Computed values

At the vdW-DF-cx level, intermetallic MnFePd [I4mm] shows a net magnetic moment of 0.00 μB/atom. At the PBE level, In [R3̄m] (remark: doubtful) shows a lattice constant c of 7.436 Å. At the r2SCAN level, C15 CaPt₂ shows a volume of 18.7 Å³/atom. At the rev-vdW-DF2 level, Ge2SbGaTe5 [P3m1] (-0.5% biaxial strain in the (0001) plane) shows a lattice constant a of 4.179 Å, a lattice constant c of 16.77 Å, a density of 6.383 g/cm³, a mean distance to the nearest neighbour of 2.922 Å, a shortest distance from Te to its first shell of neighbours of 2.781 Å and a longest distance from Te to its first shell of neighbours of 3.181 Å. According to MACE-MPA-0 (machine-learned potential), CoPdNi₂Si₈ (cobalt palladium nickel silicide) [Cm] has a volume of 14.0 Å³/atom. At the PBE level, beta-NaFeO2-type ZnGeN₂ shows a mean electron effective mass of 0.17 m_e. At the PBE level, LuYAl₂O₆ (lutetium yttrium aluminum oxide) [R32] (at 6 GPa) shows a hole mass (harmonic mean over directions) of 0.918 m_e. According to PBE, intermetallic TiNb₃Co₈ [P4̄m2] (-1.5% biaxial strain in the (001) plane) has a lattice constant a of 4.672 Å, a lattice constant c of 6.805 Å, a density of 8.923 g/cm³, a mean distance to the nearest neighbour of 2.466 Å, a shortest distance from Ti to its first shell of neighbours of 2.742 Å and a longest distance from Ti to its first shell of neighbours of 2.874 Å. According to PET-OMat-S (machine-learned potential), NiAuSn6Bi2 [C2] (-1.5% biaxial strain in the (010) plane) has an energy relative to the unstrained cell of 3.497 meV/atom and a mean in-plane stress, positive in tension of -1.445 GPa. According to PBEsol, K₂SbNbO₆ [P4/mmm] (at 10 GPa) has a computed smallest direct gap of 1.939 eV. At the PBEsol level, elpasolite Rb₂KVF₆ (-3.6% uniaxial strain along [111]) shows a net magnetic moment of 0.20 μB/atom. According to PBE, W2TiRuO8 [P2/m] (+3% biaxial strain in the (001) plane, other dimensions held) has a density of states within about 0.4 eV of the Fermi level of 0.491 states/eV per atom, an energy relative to the unstrained cell of 26.04 meV/atom and a mean in-plane stress, positive in tension of 12.14 GPa. At the PET-MAD-S 1.6 (machine-learned potential) level, CuO (copper oxide) [F4̄3m] shows a shear modulus (Hill average) of 16.59 GPa, a Young's modulus (Hill average) of 48.21 GPa, an elastic constant C11 of 174.8 GPa, an elastic constant C12 of 167.3 GPa, an elastic constant C44 of 39.13 GPa and a Poisson's ratio (Hill average) of 0.453. In the lab, CuO (C2/c) shows a shear modulus of 47 GPa (polycrystal, measured elastic data extrapolated to full density), a Young's modulus of 125 GPa (polycrystal, measured elastic data extrapolated to full density) and a Poisson's ratio of 0.31 (polycrystal, measured elastic data extrapolated to full density). According to PET-OMAD-S (machine-learned potential), MgZnO₂ (magnesium zinc oxide) [Cm] (at 12 GPa) has a volume of 10.9 Å³/atom. At the PBE+D3(BJ) level, As₂S₃ [C2/m] shows a hole mass (harmonic mean over directions) of 0.409 m_e. According to PBEsol, cubic InN has a computed band gap of 0.00 eV. Experiment gives it a band gap of 0.61 eV (zincblende, direct).